Calculated properties

Within WC, a neutral nitrogen interstitial in trigonal Mn<sub>6</sub>CN<sub>2</sub> [P-31m] (27-atom cell, chemical potentials of the pure elements) (remark: doubtful: it includes the strain energy of another functional's geometry) is found to have a formation energy of -0.51 eV.
Within PBEsol, the (110) facet of α-PbO2-type stannic oxide [Pbcn] (film 7.3 angstroms in thickness) is found to have an ionization energy of 7.34 eV. When SnO2 (rutile, P42/mnm) is measured, the ionisation energy is 8.5 eV.
Within HSE06, orthorhombic ordered Hf<sub>2</sub>TiSi<sub>0.5</sub>Ge<sub>1.5</sub> [Amm2] is found to have a formation energy of -0.78 eV per atom.
Within r²SCAN, monoclinic MnFe<sub>2</sub>Ni<sub>3</sub> [C2/m] is found to have a density of states within about 0.2 eV of the Fermi level of 0.894 states/eV per atom, a spin polarisation near the Fermi level of -67.70 % and a largest spin moment on one atom of 3.619 μB.
monoclinic BaCaLaNbO<sub>6</sub> [Cm] was studied in PBEsol, where its volume equals 14.9 Å³ per atom.
The (0001) facet of rhombohedral TiW<sub>3</sub> [R-3m] (film 3.7 angstroms in thickness) was studied in PBEsol, where its work function equals 3.71 eV.
Within PET-MAD-S 1.6 (machine-learned potential), pyrite-type palladium pernitride [Pa-3] is found to have a volume of 10.5 Å³ per atom.
Within r²SCAN+D3(BJ)-ATM, molybdenum substituting for silicon in tetragonal Ba<sub>3</sub>SiO<sub>5</sub> (tribarium silicate) [I4/mcm] (substitution level 1/4) (remark: doubtful: differences from other cells or methods may come from unequal k-meshes, smearings or other settings) is found to have a largest spin moment on one atom of 0.963 μB.
A neutral hydrogen interstitial in tetragonal Y<sub>2</sub>PdGa<sub>7</sub> [P4mm] (30-atom supercell) was studied in BEEF-vdW, where its density of states within about 0.4 eV of the Fermi level equals 0.311 states/eV per atom.
The (010) facet of monoclinic Sc<sub>2</sub>VC<sub>2</sub> [C2/c] (film 14.5 angstroms in thickness) was studied in PET-MAD-S 1.6 (machine-learned potential), where its surface energy equals 2.21 J/m².
A neutral Au-on-Ga antisite (next to 1 Au and 4 Te) in AuGaTe2 [P1] (32-atom cell, from the pure elements) was studied in MACE-MPA-0 (machine-learned potential) (remark: doubtful: it includes the strain energy of another functional's geometry), where its formation energy equals 0.86 eV.
Within r²SCAN, a (10-10) film of Ca<sub>3</sub>IrAl<sub>3</sub>Si<sub>2</sub> (slab thickness of about 12 Å, surface indexed in the ordered cell) is found to have a density of states within about 0.2 eV of the Fermi level of 0.576 states/eV per atom.
Au [Fm-3m] was studied in PBEsol, where its volume equals 17.0 Å³ per atom. As measured, it has a volume of 16.96 Å³/atom (diffraction).
A neutral vacancy on the gold sublattice (next to 8 Au and 4 Nb) in tetragonal NbAu<sub>4</sub>Ag [P4/mmm] (24-atom supercell) was studied in mBEEF, where its density of states within about 0.4 eV of the Fermi level equals 0.509 states/eV per atom.
A neutral vacancy on the strontium sublattice (site 2 of 2) in orthorhombic Sr<sub>4</sub>RuGaO<sub>8</sub> [Cmmm] (28-atom cell, chemical potentials of the pure elements) was studied in r²SCAN (remark: not the ground state), where its formation energy equals 8.14 eV.
Platinum substituting for silver in chalcopyrite silver aluminium telluride (substitution level 1/8) was studied in PBEsol+SOC (remark: doubtful: the moment doesn't fit the electron count, so bands are partly filled on this k-mesh), where its net spin moment of the cell equals 0.762 μB, its largest spin moment on one atom equals 0.306 μB and its largest orbital moment on one atom, in size equals 0.213 μB.
Within GW (G₀W₀@r²SCAN), monoclinic Sc<sub>4</sub>In<sub>2</sub>AlN<sub>7</sub> [C2/m] is found to have a calculated widest gap near the Fermi level of 2.012 eV and a calculated gap between filled and empty levels of 2.012 eV.
Within r²SCAN, ZnSi2O5 [Cmcm] is found to have a lattice constant a of 3.139 Å, a lattice constant b of 10.01 Å, a lattice constant c of 9.752 Å, a density of 4.368 g/cm³, a mean distance to the nearest neighbour of 1.727 Å and a shortest distance between two atoms of 1.663 Å.
The (010) facet of monoclinic ordered In<sub>0.5</sub>Al<sub>0.5</sub>P<sub>0.25</sub>Sb<sub>0.75</sub> [Cm] (film 4.4 angstroms in thickness) was studied in HSE06, where its calculated smallest direct gap equals 2.225 eV.
Within r²SCAN+D4, a neutral Se-on-Na antisite in Na2BaSiSe4 [I-42m] (32-atom cell, from the pure elements) is found to have a formation energy of 3.81 eV.
A neutral vacancy on the gold sublattice in monoclinic SrAuSbSe<sub>3</sub> [P2<sub>1</sub>/m] (24-atom cell, chemical potentials of the pure elements) was studied in LDA (remark: doubtful: it includes the strain energy of another functional's geometry), where its formation energy equals 0.69 eV.
orthorhombic SrNiAl<sub>2</sub> [Cmcm] was studied in PBEsol, where its elastic Debye temperature equals 377.5 K.
tetragonal ZrAuGa<sub>2</sub> [P4/mmm] was studied in r²SCAN, where its density of states within about 0.4 eV of the Fermi level equals 0.361 states/eV per atom.
The (100) surface of Fe8Pt [I4/mmm] (4.3 Å film) was studied in PBEsol, where its mean distance to the nearest neighbour equals 2.400 Å, its distance between the film's outermost nuclei equals 3.085 Å and its shortest distance between two atoms equals 2.344 Å.
The (10-11) facet of rhombohedral Sc<sub>4</sub>Ir<sub>2</sub>Pt [R-3m] (film 7.7 angstroms in thickness) was studied in r²SCAN, where its density of states within about 0.2 eV of the Fermi level equals 0.720 states/eV per atom.
Mg3Zn3SeO5 [R32] was studied in PBEsol, where its electron effective mass equals 0.18 electron masses.
Within r²SCAN+rVV10, the (110) surface of TiW4 [I4/m] (5.0 Å film) is found to have a work function of 4.24 eV.
tetragonal La<sub>3</sub>PtTe<sub>2</sub> [I4/mmm] was studied in TM (remark: doubtful: it includes the strain energy of another functional's geometry), where its formation energy equals -1.34 eV per atom.
Gallium substituting for titanium in orthorhombic CsNaTiO<sub>3</sub> [Cmcm] (substitution level 1/8) was studied in r²SCAN, where its net spin moment of the cell equals 1 μB and its largest spin moment on one atom equals 0.743 μB.
Within optB86b-vdW, orthorhombic platinum silicide [Pnma] is found to have a calculated band gap of 0.00 eV. In the lab, it shows a band gap of 0 eV (B31, a metal, no gap).
Within N12-SX, the (111) surface of Ba2OsH6 [Fm-3m] (13.8 Å film) is found to have an electron affinity of 1.10 eV.
Within r²SCAN, a neutral carbon interstitial in tetragonal Sc<sub>3</sub>Pd<sub>12</sub>Sb [P4/mmm] (32-atom cell, chemical potentials of the pure elements) is found to have a formation energy of 1.68 eV.